Cu5Ge2 in R-3m, -1.2% biaxial strain in the (0001) plane by GGA-PBE => volume 14 Å³ per atom
hcp cadmium, at 4.5 GPa by PET-OMAD-S (machine-learned potential) (remark: doubtful: the cell's symmetry or starting geometry may have kept it from a lower structure) => volume 19 Å³ per atom [experiment: Cd (P63/mmc) at ambient pressure: volume 21.59 Å³/atom (diffraction)]
Mn5FeSn2 in Amm2, -1% uniaxial strain along [010] by GGA-PBEsol => net magnetic moment 1.2 μB per atom
B$_3$N$_2$Sb in P6$_3$/mmc by DFT-LDA => volume 13 Å³ per atom
CrSb2 in Pnn2 by revTPSS => net magnetic moment 0.0 μB per atom [experiment: CrSb2 (I4/mcm): saturation moment per atom 0.4 μB (saturation moment)]
In$_2$TlP$_3$ in P3m1, +4.5% uniaxial strain along [1-100], other dimensions held by SevenNet-l3i5 (machine-learned potential) => lowest optical phonon at the zone centre (negative if imaginary) 44.81 cm⁻¹
2H-copper aluminum oxide in P6$_3$/mmc, at 10 GPa by PBE+D3 => volume 10 Å³ per atom [experiment: CuAlO2 (P63/mmc) at ambient pressure: volume 9.99 Å³/atom (diffraction)]
GaCu$_2$ScO$_4$ in P-3m1, -1.5% biaxial strain in the (0001) plane by GGA-PBE => volume 12 Å³ per atom